DFT results

Task: estimate the rVV10 result for C40H60N2O6 (P-1) (at p = 2 GPa).
Answer: lattice constant a 4.696 angstrom, cell length b 10.28 angstrom, mass density 1.426 g/cm^3, average nearest-neighbour interatomic distance 1.127 angstrom, distance from nitrogen to the closest atom in its first coordination shell 1.362 angstrom and longest N bond length in the first coordination shell 1.474 angstrom
Measurements on C40H60N2O6 (P-1) find a = 5.097, b = 10.746, c = 16.604 Å (single crystal, 120 K, single-crystal X-ray diffraction, on the paper's own axes).

Q: What does r²SCAN give for La2InO2 (I4/mmm)?
A: The lattice constant a is 4.044 angstrom, the unit cell dimension c is 14.99 angstrom, the mass density is 5.753 g/cm^3 and the average nearest-neighbour interatomic distance is 2.654 angstrom.

Task: estimate the r²SCAN result for AgZrNO (P4/mmm).
Answer: lattice constant a 3.339 angstrom, unit cell dimension c 4.415 angstrom, mass density 7.727 g/cm^3, average nearest-neighbour interatomic distance 2.207 angstrom, distance from nitrogen to the closest atom in its first coordination shell 2.207 angstrom and longest N bond length in the first coordination shell 2.361 angstrom

Task: estimate the r2SCAN+D3(BJ) result for ZrSe2O6 (P-3m1) (+1.5% biaxial strain in the (0001) plane).
Answer: lattice constant a 5.644 angstrom, unit cell dimension c 5.163 angstrom, mass density 4.025 g/cm^3, average nearest-neighbour interatomic distance 1.739 angstrom, distance from oxygen to the closest atom in its first coordination shell 1.696 angstrom and longest O bond length in the first coordination shell 1.696 angstrom
Experimentally, unstrained ZrSe2O6 (phase not stated) has a density of 4.3 g/cm³.

Task: estimate the r2SCAN+rVV10 result for NbMoTe4 (P-3m1) (-1% (0001) biaxial strain).
Answer: lattice constant a 3.581 angstrom, unit cell dimension c 28.30 angstrom, mass density 7.390 g/cm^3, average nearest-neighbour interatomic distance 2.757 angstrom, distance from tellurium to the closest atom in its first coordination shell 2.729 angstrom and longest Te bond length in the first coordination shell 2.784 angstrom

Task: estimate the r²SCAN result for PtPdGeSi (Pm) (-1% uniaxial deformation along [001]).
Answer: lattice constant a 5.738 angstrom, cell length b 3.590 angstrom, unit cell dimension c 6.053 angstrom, mass density 10.71 g/cm^3, average nearest-neighbour interatomic distance 2.460 angstrom and distance from platinum to the closest atom in its first coordination shell 2.399 angstrom

Q: What does HSE06+D3 give for TiP2O6F2 (P-3)?
A: The lattice constant a is 5.126 angstrom, the unit cell dimension c is 6.315 angstrom, the mass density is 2.817 g/cm^3, the average nearest-neighbour interatomic distance is 1.548 angstrom, the distance from oxygen to the closest atom in its first coordination shell is 1.503 angstrom and the longest O bond length in the first coordination shell is 1.503 angstrom.

Task: estimate the r²SCAN result for NbV3Mo2Si2 (Pmm2) (+1% uniaxial deformation along [010]).
Answer: lattice constant a 4.780 angstrom, cell length b 4.943 angstrom, unit cell dimension c 4.778 angstrom, mass density 7.264 g/cm^3, average nearest-neighbour interatomic distance 2.469 angstrom and distance from molybdenum to the closest atom in its first coordination shell 2.457 angstrom

Q: What does r2SCAN+D3(BJ) give for TaPCl (Cm) (+2% (001) biaxial strain)?
A: The lattice constant a is 16.67 angstrom, the cell length b is 3.389 angstrom, the unit cell dimension c is 6.488 angstrom, the mass density is 7.078 g/cm^3, the average nearest-neighbour interatomic distance is 2.428 angstrom and the distance from tantalum to the closest atom in its first coordination shell is 2.426 angstrom.

Q: What does HSE06+D3 give for C2N2Te2 (P212121) (at 4 GPa)?
A: The lattice constant a is 4.876 angstrom, the cell length b is 6.127 angstrom, the unit cell dimension c is 16.04 angstrom, the mass density is 4.260 g/cm^3, the average nearest-neighbour interatomic distance is 1.456 angstrom and the distance from carbon to the closest atom in its first coordination shell is 1.159 angstrom.

Q: What does HSE06+D3 give for SiF4 (C2/c) (+1% (001) biaxial strain)?
A: The lattice constant a is 9.094 angstrom, the cell length b is 4.469 angstrom, the unit cell dimension c is 8.439 angstrom, the mass density is 2.263 g/cm^3, the average nearest-neighbour interatomic distance is 1.564 angstrom and the distance from fluorine to the closest atom in its first coordination shell is 1.564 angstrom.
Experiment gives unstrained SiF4 (I-43m) a density of 2.18 g/cm³.

Q: What does r²SCAN give for Cs2RuCl2Br4 (I4/mmm)?
A: The lattice constant a is 7.611 angstrom, the unit cell dimension c is 10.46 angstrom, the mass density is 4.152 g/cm^3 and the average nearest-neighbour interatomic distance is 2.726 angstrom.

Q: What does r2SCAN+rVV10 give for β-SnSe?
A: The lattice constant a is 4.248 angstrom, the cell length b is 11.80 angstrom, the unit cell dimension c is 4.226 angstrom, the mass density is 6.198 g/cm^3, the average nearest-neighbour interatomic distance is 2.703 angstrom and the distance from selenium to the closest atom in its first coordination shell is 2.703 angstrom.
When SnSe (orthorhombic, Pnma) is measured, the density is 6.179 g/cm³ (300 K).

Task: estimate the r²SCAN result for BaSr3Pt4Te4 (C2/m) (-0.5% uniaxial deformation along [010]).
Answer: lattice constant a 19.43 angstrom, cell length b 4.598 angstrom, unit cell dimension c 8.025 angstrom, mass density 8.598 g/cm^3, average nearest-neighbour interatomic distance 2.917 angstrom and distance from barium to the closest atom in its first coordination shell 3.497 angstrom

Q: What does r²SCAN give for Sr3Ir7Cu2 (R-3m) (at 2.5 GPa)?
A: The lattice constant a is 5.343 angstrom, the unit cell dimension c is 25.60 angstrom, the mass density is 13.66 g/cm^3, the average nearest-neighbour interatomic distance is 2.710 angstrom and the mean first-shell distance at the Ir site is 2.654 angstrom.

Task: estimate the r2SCAN+rVV10 result for ZrTiSe3Te (Cm) (at 3 GPa).
Answer: lattice constant a 13.61 angstrom, cell length b 3.668 angstrom, unit cell dimension c 6.368 angstrom, mass density 5.930 g/cm^3, average nearest-neighbour interatomic distance 2.605 angstrom and distance from selenium to the closest atom in its first coordination shell 2.541 angstrom

Q: What does HSE give for Ca4Sn2S3O5 (Pm) (+1% (001) biaxial strain)?
A: The lattice constant a is 6.723 angstrom, the cell length b is 3.502 angstrom, the unit cell dimension c is 10.85 angstrom, the mass density is 3.853 g/cm^3, the average nearest-neighbour interatomic distance is 2.267 angstrom and the distance from calcium to the closest atom in its first coordination shell is 2.258 angstrom.

Q: What does r²SCAN give for Ta5Cr4 (I4/mmm)?
A: The lattice constant a is 9.371 angstrom, the unit cell dimension c is 3.094 angstrom, the mass density is 13.60 g/cm^3, the average nearest-neighbour interatomic distance is 2.624 angstrom, the distance from chromium to the closest atom in its first coordination shell is 2.595 angstrom and the longest Cr bond length in the first coordination shell is 3.212 angstrom.

Task: estimate the r²SCAN result for TaNb3AsP3 (Cm) (at 20 GPa).
Answer: lattice constant a 11.53 angstrom, cell length b 3.272 angstrom, unit cell dimension c 6.602 angstrom, mass density 8.728 g/cm^3, average nearest-neighbour interatomic distance 2.474 angstrom and distance from arsenic to the closest atom in its first coordination shell 2.528 angstrom

Q: What does HSE06+D3 give for COS (R3m) (at 1 GPa)?
A: The lattice constant a is 6.013 angstrom, the unit cell dimension c is 5.739 angstrom, the mass density is 1.665 g/cm^3, the average nearest-neighbour interatomic distance is 1.289 angstrom, the distance from oxygen to the closest atom in its first coordination shell is 1.161 angstrom and the longest O bond length in the first coordination shell is 1.161 angstrom.
In experiments on COS (F0_2, R3m) at ambient pressure, a = 6.21, c = 5.87 Å (below 135 K).

Q: What does GGA-PBEsol give for LaMnGe (Pmmn) (spins 90° spiral)?
A: The lattice constant a is 4.195 angstrom, the cell length b is 4.223 angstrom, the unit cell dimension c is 7.035 angstrom, the mass density is 7.102 g/cm^3 and the average nearest-neighbour interatomic distance is 2.696 angstrom.

Q: What does r2SCAN+D3(BJ) give for Bi4Se7S (Cm) (-2.4% uniaxial deformation along [010])?
A: The lattice constant a is 16.81 angstrom, the cell length b is 4.043 angstrom, the unit cell dimension c is 12.09 angstrom, the mass density is 7.264 g/cm^3, the average nearest-neighbour interatomic distance is 2.588 angstrom and the distance from selenium to the closest atom in its first coordination shell is 2.351 angstrom.

Task: estimate the r²SCAN result for tetragonal BaWO4 (-0.75% (001) biaxial strain).
Answer: lattice constant a 5.611 angstrom, unit cell dimension c 12.76 angstrom, mass density 6.368 g/cm^3, average nearest-neighbour interatomic distance 1.952 angstrom, distance from tungsten to the closest atom in its first coordination shell 1.793 angstrom and longest W bond length in the first coordination shell 1.793 angstrom
When unstrained BaWO4 (tetragonal, I41/a) is measured, a = 5.614, c = 12.715 Å and the density is 6.35 g/cm³.

Q: What does r²SCAN give for La4PdO7 (C2/m) (-1.5% uniaxial strain along [100])?
A: The lattice constant a is 13.20 angstrom, the cell length b is 4.083 angstrom, the unit cell dimension c is 9.321 angstrom, the mass density is 6.959 g/cm^3, the average nearest-neighbour interatomic distance is 2.235 angstrom and the distance from oxygen to the closest atom in its first coordination shell is 2.022 angstrom.
In the lab, La4PdO7 (C2/m) shows a = 13.469, b = 4.026, c = 9.448 Å (diffraction, on the paper's own axes).

Task: estimate the HSE06+D3 result for C10H8N2 (P21/c) (at 3 GPa).
Answer: lattice constant a 3.613 angstrom, cell length b 8.996 angstrom, unit cell dimension c 10.85 angstrom, mass density 1.471 g/cm^3, average nearest-neighbour interatomic distance 1.160 angstrom and distance from nitrogen to the closest atom in its first coordination shell 1.168 angstrom
Measurements on C10H8N2 (P21/c) find a = 3.975, b = 9.263, c = 11.591 Å (100 K, diffraction, on the paper's own axes).

Task: estimate the r²SCAN result for CeNi2P2 (I4/mmm).
Answer: lattice constant a 3.933 angstrom, mass density 7.352 g/cm^3, average nearest-neighbour interatomic distance 2.428 angstrom and distance from phosphorus to the closest atom in its first coordination shell 2.280 angstrom

Task: estimate the GGA-PBEsol result for CaCuFeGe2 (I-4m2) (-1.2% (001) biaxial strain) (remark: not the ground state).
Answer: lattice constant a 4.007 angstrom, unit cell dimension c 10.37 angstrom, mass density 6.080 g/cm^3, average nearest-neighbour interatomic distance 2.534 angstrom, distance from calcium to the closest atom in its first coordination shell 3.113 angstrom and longest Ca bond length in the first coordination shell 3.276 angstrom

Q: What does GGA-PBEsol give for Ti8Ru3Pd (P4/mmm)?
A: The lattice constant a is 3.055 angstrom, the unit cell dimension c is 19.22 angstrom, the mass density is 7.337 g/cm^3 and the average nearest-neighbour interatomic distance is 2.648 angstrom.

Task: estimate the r²SCAN result for MgZn5S6 (C222).
Answer: lattice constant a 5.431 angstrom, cell length b 16.30 angstrom, unit cell dimension c 5.429 angstrom, mass density 3.756 g/cm^3, average nearest-neighbour interatomic distance 2.344 angstrom and distance from magnesium to the closest atom in its first coordination shell 2.421 angstrom

Q: What does r2SCAN+rVV10 give for molybdite (MoO3) (+2.4% (010) biaxial strain)?
A: The lattice constant a is 14.01 angstrom, the cell length b is 3.661 angstrom, the unit cell dimension c is 3.997 angstrom, the mass density is 4.665 g/cm^3, the average nearest-neighbour interatomic distance is 1.757 angstrom and the distance from oxygen to the closest atom in its first coordination shell is 1.675 angstrom.
Experiment gives MoO3 (orthorhombic alpha, Pnma) a = 3.97, b = 13.86, c = 3.71 Å (Pbnm setting, X-ray diffraction, on the paper's own axes). Experiment gives unstrained MoO3 (orthorhombic, Pnma) a density of 4.6 g/cm³.

Q: What does GGA-PBEsol give for CoNiCu3 (Imm2)?
A: The lattice constant a is 2.456 angstrom, the cell length b is 3.605 angstrom, the unit cell dimension c is 12.37 angstrom, the mass density is 9.350 g/cm^3, the average nearest-neighbour interatomic distance is 2.441 angstrom and the distance from cobalt to the closest atom in its first coordination shell is 2.418 angstrom.

Q: What does r²SCAN give for LiY2Cu2 (P4/mbm)?
A: The lattice constant a is 7.652 angstrom, the unit cell dimension c is 3.644 angstrom, the mass density is 4.854 g/cm^3, the average nearest-neighbour interatomic distance is 2.813 angstrom, the distance from lithium to the closest atom in its first coordination shell is 3.047 angstrom and the longest Li bond length in the first coordination shell is 3.644 angstrom.